First-principles data

Crystal, Symmetry, System, experimental value, Method, Remark, Result
In2Ga5Sb4As3, Cm, -, -, PET-OMAD-S (machine-learned potential), -, B_0 51 GPa
Y4LiZn, P4/mmm, -, -, DFT-HSE06, -, calculated energy band gap 0.00 eV
KBaLaWO6, F-43m, -, -, DFT-r2SCAN, -, ΔH_f -2.94 eV atom⁻¹
SrSeO4, I41/a, under biaxial strain of -1.5% in the (001) plane, -, DFT-r2SCAN, -, strain perpendicular to the (001) plane 1.395 %
La2CuO2, I4/mmm, -, -, mBEEF, -, average volume per atom 21.4 Å³ per atom
Sr2CAs2ClBr, Cm, -1.5% uniaxial strain along [010], -, WC, -, "energy difference ΔE with respect to the unstrained lattice 0.456 meV atom⁻¹; uniaxial stress (+ tensile, − compressive) -0.297 GPa"
LiZrNO, Pmmn, -, -, DFT-PBEsol, -, largest normal-mode wavenumber at the simulation cell's Brillouin-zone center 593.1 1/cm
Ga7As6Sb, R3m, -, -, PET-OMAD-S+D3(BJ) (machine-learned potential), -, VRH shear modulus G 36.14 GPa; Young's modulus (Voigt–Reuss–Hill average) 91.87 GPa; elastic constant C11 121.5 GPa; elastic constant C12 41.94 GPa; elastic constant C13 35.41 GPa; elastic constant C33 133.5 GPa
Mg2Y2Cu2As3P, Cm, -, -, DFT-PBEsol, -, average volume per atom 19.6 Å³ per atom
Mg2CdZnO4, Pmmm, -, -, MACE-MPA-0+D3(BJ) (machine-learned potential), -, average volume per atom 10.6 Å³ per atom
Sr2Zn2GeSn, P-6m2, -, -, MACE-MPA-0 (machine-learned potential), -, elastic constant C44 29.73 GPa; Poisson's ratio from the Hill-averaged bulk and shear moduli 0.249; longitudinal wave velocity of the polycrystalline aggregate 3.925 km/s; transverse wave speed c_T in a polycrystalline solid 2.270 km/s; elastic-constant Debye temperature T_D 250.3 K
Ti2Bi, I4/mmm, -, -, DFT-PBEsol, -, lowest zone-center optical phonon frequency (negative if imaginary) 67.62 1/cm
MgCdC2N4, R-3m, 1/1 superlattice, -, DFT-PBEsol, -, "orientationally averaged electronic relative permittivity ε_r,∞ 3.925; direction-averaged lattice contribution to the thermal conductivity at 300 K 6.645 W m-1 K-1; lattice thermal conductivity κ_⊥ (normal to c) at 300 K 6.698 W m-1 K-1; mean κ_lat of the monoisotopic crystal at T = 300 K 6.710 W m-1 K-1; directionally averaged long-wavelength refractive index 1.981; birefringence (n_e − n_o) 0.631"
TlInSe2O6F2, Pm, -, -, DFT-r2SCAN, -, average volume per atom 15.6 Å³ per atom
La3Au3BiSbPH3, R3, -, -, PBEsol+D3, -, enthalpy of mixing ΔH_mix from the R3 end members La3Au3Bi2SbH3 and La3Au3SbP2H3 -2.774 meV atom⁻¹
RbIn2TlSe4, P-6m2, under biaxial strain of -1% in the (10-10) plane, -, DFT-PBEsol, without LO-TO splitting, highest optical phonon frequency at Γ 202 1/cm
Ga4Sb3P, P-43m, "-4.5% uniaxial strain along [111], other dimensions held", -, LAK, doubtful: the gap is so narrow that the bands may be crossed or inverted, calculated minimum direct band gap 0.467 eV
tetragonal BaNi2As2, I4/mmm, -, -, DFT-r2SCAN, -, ΔH_f -0.75 eV atom⁻¹
InGa2BN4, R3m, -, -, DFT (LDA), -, average volume per atom 10.8 Å³ per atom
Ti3Zr, Pmm2, -, -, HISS+SOC, -, density of electronic states g(E) within roughly 0.2 eV on either side of the Fermi level 0.546 states/eV per atom; avg. Fermi velocity v_F 4.321 10⁵ m/s
BaAg2Br8, I422, "+2% uniaxial strain along [110], other dimensions held", -, PET-MAD-S 1.6 (machine-learned potential), doubtful: it relaxed to a cell whose proportions differ from the given one's by over 8%, lowest zone-center optical phonon frequency (negative if imaginary) 20.23 1/cm
HfRePtSe6, P3m1, on the lattice of HfZrPtSe6, -, HSEsol, "doubtful: a missing or small moment may come from starting with too little spin, or none", largest local magnetic moment (spin contribution) 0.009 μB
Ca4Mg4Sn3Ge, I4mm, -, -, DFT-HSE06, -, ΔH_f -0.58 eV atom⁻¹
CdZn2SSe2, Imm2, -, -, DFT-HSE06, -, calculated energy band gap 2.20 eV
ZrSnSe3Te, P3m1, -, -, rVV10, -, ΔH_f -0.72 eV atom⁻¹
Ba2SSe, R-3m, on the lattice of Pb2SSe, -, optB88-vdW, -, calculated minimum direct band gap 1.868 eV
rock salt InAs, Fm-3m, under biaxial strain of -2% in the (001) plane, "unstrained InAs (F-43m): highest zone-centre phonon = 217 cm⁻¹ (at room temperature, by Raman scattering)", DFT-r2SCAN, without LO-TO splitting, highest optical phonon frequency at Γ 144 1/cm
1T-PtS2, -, under biaxial strain of +1.5% in the (10-10) plane, unstrained PtS2 (P-3m1): volume = 18.26 Å³/atom (diffraction), SCAN+rVV10, -, average volume per atom 19.3 Å³ per atom
SrBa, Pm-3m, -, -, DFT-r2SCAN, -, density of electronic states g(E) within roughly 0.2 eV on either side of the Fermi level 1.487 states/eV per atom; avg. Fermi velocity v_F 2.569 10⁵ m/s; direction-averaged Drude plasma frequency 2.282 eV; mean ρ_0 × λ over crystal directions 32.53 10⁻¹⁶ Ω m²
Y3ZnGa3Ge2, P-62m, -, -, DFT (LDA), doubtful: it includes the strain energy of another functional's geometry, ΔH_f -0.68 eV atom⁻¹
MgAgAuGeS4, I-4, -, -, MACE-MPA-0 (machine-learned potential), doubtful: the cell and its end members may not have kept one structure, enthalpy of mixing ΔH_mix from the I-4 end members MgAg2GeS4 and MgAu2GeS4 -2.826 meV atom⁻¹
Zr3RuAl3Sn2, P-62m, -, -, DFT-r2SCAN, -, density of electronic states g(E) within roughly 0.2 eV on either side of the Fermi level 0.554 states/eV per atom